DFT results

monoclinic scandium niobate (space group C2/m)
functional: r2SCAN+D3(BJ)-ATM
ε(0): 21

tetragonal LaPtSi<sub>3</sub> (space group I4mm)
functional: N12
calculated electronic band gap: 0.0 eV

rhombohedral In<sub>5</sub>B<sub>2</sub>NSb<sub>6</sub> (space group R3m)
functional: LDA
N(E) within ~0.4 eV of E<sub>F</sub>: 0.228 states/eV per atom

tetragonal barium triselenide (space group P4/mbm)
functional: HSE06
calculated direct band gap: 1.735 eV
experiment: BaSe3 (P-421m): smallest direct gap 1.7 eV (powder, optical absorption edge)

rhombohedral Y<sub>2</sub>InC (space group R-3m)
functional: LAK
V/N: 24 A^3/atom

tetragonal Sr<sub>4</sub>GeS<sub>5</sub> (space group I4)
functional: PBEsol
V/N: 26 A^3/atom

tetragonal V<sub>8</sub>Rh (space group I4/mmm), [001] axis strained uniaxially by +2.4%
functional: PET-OMat-S (machine-learned potential)
lowest optical-branch frequency at the BZ center (negative for an imaginary mode): 140.0 cm^-1

monoclinic CaNi<sub>3</sub>ZnAl (space group P2/m), -1.5% [100] uniaxial strain, lateral dimensions fixed
functional: r2SCAN
avg. NN distance r<sub>NN</sub>: 2.513 Å
shortest Zn nearest-neighbour distance: 2.530 Å
first-shell Zn bond distance (max.): 2.586 Å

Na2CaGeCl6 (space group R3)
functional: DD-PBE0
calculated electronic band gap: 6.3 eV

monoclinic Ca<sub>3</sub>Hf<sub>2</sub>ZrN<sub>6</sub> (space group C2/m)
functional: AM05
remark: doubtful: it includes the strain energy of another functional's geometry
ΔH<sub>f</sub>: -1.6 eV atom⁻¹

SrCaAu2Ga2 (space group P-3m1)
functional: SevenNet-0 (machine-learned potential)
V/N: 24 A^3/atom

baddeleyite-type titanium dioxide, biaxial ε<sub>∥</sub> = +1.5%, (001) plane
functional: PBEsol
first-shell O bond distance (max.): 2.239 Å
relative change in the (001) interplanar spacing: -1.038 %